According to r2SCAN, tetragonal intermetallic TaNi6Sn (P4/mmm) has a mean atomic volume of 12.3 A^3/atom.

According to r2SCAN, tetragonal intermetallic VW8 (I4/mmm) has a mean atomic volume of 15.6 A^3/atom.

According to r²SCAN+rVV10, C16H12N3O4Re (P-1) has a mean atomic volume of 10.7 A^3/atom.

According to r2SCAN, Ba2ErRuO6 (Fm-3m) has a mean atomic volume of 14.4 A^3/atom.

According to r2SCAN, trigonal potassium sodium rhodium hydride (KNa2RhH6) (P-3m1) has a mean atomic volume of 16.0 A^3/atom.

According to r2SCAN, cubic intermetallic TaMn4Al (F-43m) has a mean atomic volume of 13.3 A^3/atom.

According to r²SCAN+rVV10, cubic thallium rhenium bromide (Tl2ReBr6) (Fm-3m) has a mean atomic volume of 29.8 A^3/atom.

According to r²SCAN+rVV10, triclinic C7H6ClNS (P-1) has a mean atomic volume of 11.0 A^3/atom. In experiments on C7H6ClNS (P-1), the volume is 11.88 Å³/atom (294 K, diffraction).

At the r2SCAN level, orthorhombic intermetallic Ni5Zn (Pmmn) shows a mean atomic volume of 10.8 A^3/atom.

According to r²SCAN+rVV10, triclinic rubidium thallium mercury chloride (RbTlHg2Cl8) (P-1) has a mean atomic volume of 28.9 A^3/atom.

According to r2SCAN, trigonal calcium silver sulfide (CaAg2S2) (P-3m1) has a mean atomic volume of 20.7 A^3/atom.

At the r²SCAN+rVV10 level, Ga4SnSb2Se (I-42m) shows a mean atomic volume of 27.5 A^3/atom.

According to r²SCAN+U, cubic barium manganese fluoride (BaMnF6) (Fm-3m) has a mean atomic volume of 21.1 A^3/atom.

According to r2SCAN, tetragonal intermetallic V4Mo3Ru (P4/mmm) has a mean atomic volume of 14.0 A^3/atom.

At the r2SCAN level, tetragonal intermetallic U2Ir2Sn (P4/mbm) shows a mean atomic volume of 21.2 A^3/atom.

At the r2SCAN level, Sr3UO6 (P21/c) shows a mean atomic volume of 16.2 A^3/atom. In experiments on it, the volume is 16.09 Å³/atom (diffraction).